First-principles data

## HfZr3Si8 (hafnium zirconium silicide) in Amm2, no. 38
PET-OMAD-S (machine-learned potential) results
cell volume per atom: 16.2 Å3/atom

## Na6BiSbO8 in P2, no. 3, -1.5% (100) biaxial strain
PBEsol results
theoretical band gap: 1.37 eV

## rock-salt lanthanum monophosphide
r2SCAN results
remark: doubtful
density of electronic states g(E) within roughly 0.2 eV on either side of the Fermi level: 0.063 states/eV per atom

## In3Al2P5 (indium aluminum phosphide) in I-4m2, no. 119, -2% (001) biaxial strain
PET-OMat-S (machine-learned potential) results
cell volume per atom: 23.5 Å3/atom

## BaSnTi2O6 (barium tin titanium oxide) in Amm2, no. 38
PBEsol results
remark: without LO-TO splitting
maximum zone-center phonon frequency (no LO-TO splitting): 808 1/cm

## MnAs (manganese monoarsenide) in Pnma, no. 62, -1% (001) biaxial strain
PBEsol results
cell volume per atom: 13.5 Å3/atom

## rhombohedral elemental antimony, -2% (0001) biaxial strain
SevenNet-0 (machine-learned potential) results
cell volume per atom: 31.5 Å3/atom
observed: unstrained Sb (R-3m): volume = 30.20 Å³/atom (diffraction)

## Pt6GeSi2 in P-62m, no. 189
PET-OMAD-S (machine-learned potential) results
ΔE_f: -0.56 eV per atom

## NbW3O8 in Cmmm, +4.5% uniaxial strain along [001]
PBEsol results
remark: doubtful: the cells may differ in a second way, such as a distortion that only some of them made, so their differences needn't come from the stated change
unit-cell parameter a: 6.869 angstrom
length of lattice vector b: 6.928 angstrom
mass density: 9.363 g/cc
average nearest-neighbour interatomic distance: 1.985 angstrom
minimum first-shell distance around O: 1.952 angstrom
d_max from O to its first coordination shell: 2.110 angstrom

## Ta2Nb3N5 in P-6m2, -2.25% biaxial strain in the (0001) plane
PBE results
ΔE vs. the undeformed cell: 27.21 meV/atom
mean biaxial stress (tension positive): -18.41 GPa

## SbGa2PAs2 in Cm, no. 8
r2SCAN results
ΔE_f: -0.11 eV per atom

## TiW3 intermetallic in P2/m, no. 10
PBE results
density of electronic states g(E) within roughly 0.2 eV on either side of the Fermi level: 0.919 states/eV per atom
average Fermi velocity: 3.943 10⁵ m/s

## Bi2Sb4Se2Te7 in Cm, no. 8, +1.5% (100) biaxial strain
PET-MAD-S 1.6+D3(BJ) (machine-learned potential) results
cell volume per atom: 33.0 Å3/atom

## HfNb2C3 in C2/m
LDA results
density of electronic states g(E) within roughly 0.4 eV on either side of the Fermi level: 0.320 states/eV per atom

## CsRbHfF6 (cesium rubidium hafnium fluoride) in P3m1, no. 156
optB88-vdW results
theoretical direct band gap: 7.434 eV

## PbSiCl6 in P312
MACE-MPA-0+D3(BJ) (machine-learned potential) results
remark: without LO-TO splitting
maximum zone-center phonon frequency (no LO-TO splitting): 352 1/cm

## AlAs (aluminium arsenide), -0.8% (110) biaxial strain
GLLB-SC results
harmonic mean of the directional hole effective masses: 0.289 mₑ

## Ga2TeSe in R3m, no. 160
PBE+D3(BJ) results
lowest q = 0 optical phonon frequency ν_opt (minus sign if imaginary): 49.25 1/cm

## cubic spinel cadmium indium oxide
r2SCAN results
theoretical band gap: 1.55 eV

## Cd2Sn4S3Se3 in P2/m, no. 10, in the unit cell of Pb2Sn4S3Se3
PBE0 results
theoretical band gap: 1.19 eV

## YAl3B2N6 in P3m1, no. 156, in the unit cell of InAl3B2N6
PBE results
electron effective mass m*: 1.51 mₑ

## SiSn in P-3m1, no. 164
GFN1-xTB (tight binding) results
cell volume per atom: 26.4 Å3/atom

## HfSi3C2Ge2 in P3m1
LDA results
cell volume per atom: 16.5 Å3/atom

## SnSiO4 in Cmmm, no. 65, in the unit cell of SnGeO4
PBE results
remark: doubtful
lowest q = 0 optical phonon frequency ν_opt (minus sign if imaginary): 169.4 1/cm